Calculated properties

1. (11-20) MgCd<sub>2</sub>PAs surface (space group P3m1, #156), thickness t = 4.2 Å: GLLB-SC computed band gap E<sub>g</sub> 2.14 eV
2. (10-10) wurtzite InN surface (space group P6<sub>3</sub>mc, #186), thickness t = 6.2 Å: GGA-PBE mean NN distance 2.087 Å, slab thickness between the outermost nuclei 4.173 Å, minimum nearest-neighbour distance 2.063 Å
3. (10-10) hcp Mg surface (space group P6<sub>3</sub>/mmc, #194), thickness t = 22.0 Å: PET-MAD-S 1.6 (machine-learned potential) E<sub>surf</sub> 0.69 J m⁻²; vs experiment: Mg (P63/mmc): mean surface energy 0.79 J/m²
4. Cu (space group Fm-3m, #225): MEAM (force field) average volume per atom 11.8 Å^3/atom; vs experiment: volume 11.81 Å³/atom (diffraction)
5. (10-10) Mo<sub>3</sub>CrN<sub>4</sub> surface (space group P-3m1, #164), thickness t = 9.8 Å: r2SCAN meta-GGA (remark: doubtful) E<sub>surf</sub> 2.18 J m⁻²
6. YSc<sub>2</sub>N<sub>3</sub> (space group P2/m, #10): r2SCAN meta-GGA length of lattice vector a 5.697 Å, b lattice parameter 3.290 Å, unit-cell parameter c 8.054 Å
7. Na<sub>5</sub>C<sub>3</sub>N<sub>6</sub> (space group Im-3m, #229), neutral missing sodium atom (site 2 of 2), periodic cell with 28 atoms: GGA-PBE (remark: doubtful: the average over energy may be far from the value at the Fermi level itself, and can even change the other way) DOS within ~0.4 eV of E<sub>F</sub> 0.507 states/eV per atom
8. GeSe<sub>2</sub> (space group Fdd2, #43): PET-OMat-S (machine-learned potential) average volume per atom 34.1 Å^3/atom